{"formula": "Sr₂ZnPBi", "sg": "Cmc2₁", "case": "P = 8 GPa", "xc": "r2SCAN", "atomic volume [Å³/atom]": 25}
{"formula": "PtTl₂F₆", "sg": "P3̄m1", "case": "-1.5% [11̄00] uniaxial strain", "xc": "r2SCAN", "atomic volume [Å³/atom]": 16}
{"formula": "Hf5Ag3", "sg": "P4/mmm", "xc": "PET-OMat-S (machine-learned potential)", "atomic volume [Å³/atom]": 20}
{"formula": "NaBaCdBi", "sg": "F-43m", "xc": "MACE-MPA-0 (machine-learned potential)", "atomic volume [Å³/atom]": 35}
{"formula": "Pb₄SnSe₅", "sg": "R3̄m", "case": "P = 1.5 GPa", "xc": "r2SCAN", "atomic volume [Å³/atom]": 28}
{"formula": "germanium(IV) chloride", "sg": "I4̄2m", "case": "P = 6 GPa", "xc": "LDA", "atomic volume [Å³/atom]": 20, "measured": "GeCl4 (P21/c) at ambient pressure: volume = 29.76 Å³/atom (193 K, diffraction)"}
{"formula": "C13H9NSe", "sg": "P212121", "xc": "MACE-MPA-0+D3(BJ) (machine-learned potential)", "remark": "doubtful: it relaxed to a cell whose proportions differ from the given one's by over 8%", "atomic volume [Å³/atom]": 11, "measured": "volume = 10.91 Å³/atom (163 K, diffraction)"}
{"formula": "La₂FeZnO₆", "sg": "R3̄", "xc": "PBEsol", "remark": "doubtful", "atomic volume [Å³/atom]": 11}
{"formula": "Cd₃HgZnS₅", "sg": "R3m", "xc": "HSE06", "atomic volume [Å³/atom]": 24}
{"formula": "Zr₆IrSb₂", "sg": "P6̄2m", "case": "-2.4% isotropic strain within the (0001) plane", "xc": "r2SCAN", "atomic volume [Å³/atom]": 21}
{"formula": "rocksalt tin monotelluride", "sg": "Fm3̄m", "case": "+1% [111] uniaxial strain", "xc": "TM", "atomic volume [Å³/atom]": 31, "measured": "unstrained SnTe (Fm-3m): volume = 31.11 Å³/atom (diffraction)"}
{"formula": "Au2CoSn", "sg": "P4/mmm", "xc": "LDA", "atomic volume [Å³/atom]": 17}